HISS gives the $\mathrm{Vac_{S}}^{×}$ defect (site 7 of 8) in a sheet of tin titanium niobium sulfide (SnTiNb$_{2}$S$_{8}$) (36 atoms/cell) a density of electronic states g(E) within roughly 0.4 eV on either side of the Fermi level of 0.130 states/eV per atom.

HSE06 predicts that beryllium zinc telluride (BeZn$_{3}$Te$_{4}$) (I-42m) has an a of 6.018 Å, a lattice parameter c of 12.01 Å, a theoretical density of 5.464 g cm⁻³, a mean nearest-neighbor separation of 2.533 Å and a minimum interatomic distance of 2.460 Å.

r2SCAN predicts that a (101)-oriented film of Zr$_{6}$C$_{2}$N (approximately 10 Å in thickness, {301}-oriented with respect to the parent tetragonal axes) has a density of electronic states g(E) within roughly 0.2 eV on either side of the Fermi level of 0.673 states/eV per atom.

HSE06+D3(BJ) gives the $\mathrm{Se_{Sb}}^{×}$ defect in SbSeCl (P2$_{1}$/m) (24 atoms/cell) a computed electronic gap between occupied and empty levels of 0.510 eV, a total spin magnetic moment of the cell of 1 μB and a maximum local spin moment of 0.259 μB.

HISS gives a (111)-oriented film of Ir-Rh compound Ir$_{3}$Rh (t ≈ 9 Å, outermost Rh atoms replaced with Zr) (remark: doubtful) a density of electronic states g(E) within roughly 0.2 eV on either side of the Fermi level of 0.603 states/eV per atom.

PET-MAD-S 1.6 (machine-learned potential) predicts that strontium platinum palladium phosphide (Sr$_{2}$Pt$_{2}$Pd$_{2}$P$_{3}$) (I-4m2) has a cell volume per atom of 19.0 Å^3/atom.

rVV10 predicts that UNI (P4/nmm) has a cell volume per atom of 24.5 Å^3/atom. Experiment gives it a volume of 24.43 Å³/atom (diffraction).

r2SCAN+D3(BJ)-ATM gives a two-dimensional crystal of Pt$_{3}$Se$_{4}$Te$_{2}$ (Cm) (1L nanosheet) a ΔE$_{f}$ of -0.34 eV per atom.